We ran PBE on Ti (Im-3m) (at 10 GPa) and found that its V/N is 16 Å³ per atom. In the lab, Ti (Im-3m) at ambient pressure shows a volume of 17.68 Å³/atom (298 K, diffraction).
When Pt2AgCu (No. 225) is calculated with PET-OMat-S (machine-learned potential), the V/N is 15 Å³ per atom.